## GaBiAl2O6 (space group R3), 1 + 1 superlattice
MACE-MPA-0 (machine-learned potential) results
volume: 10.5 A^3/atom

## LaZnGa2Ge (space group I4mm)
DFT (PBEsol) results
volume: 19.6 A^3/atom

## CoAgCu4 (space group Amm2), 1 + 1 superlattice
DFT (PBEsol) results
volume: 12.1 A^3/atom

## B2 NiMn
DFT (PBEsol) results
volume: 11.8 A^3/atom
experiment: volume 13.23 Å³/atom (diffraction)

## Sc2C (space group P-3m1)
BLYP results
volume: 18.6 A^3/atom

## LaAgPb (space group P63mc)
OFR2 results
volume: 26.6 A^3/atom

## LuBiO4 (space group C2/c)
SevenNet-l3i5 (machine-learned potential) results
volume: 13.0 A^3/atom

## Co4Fe (space group R-3m)
r2SCAN meta-GGA results
volume: 11.0 A^3/atom

## Fe2CoPt2Ni (space group P4mm)
DFT (PBEsol) results
volume: 12.5 A^3/atom

## BaSrIn2Sn2H2 (space group Pm), 1 + 1 superlattice
r2SCAN meta-GGA results
volume: 25.8 A^3/atom

## CaScCuSe3 (space group P21/m)
HSE06 hybrid DFT results
volume: 22.2 A^3/atom

## RhPb2 (space group Cmce)
MACE-MPA-0 (machine-learned potential) results
volume: 23.8 A^3/atom
experiment: RhPb2 (I4/mcm): volume 21.64 Å³/atom (diffraction)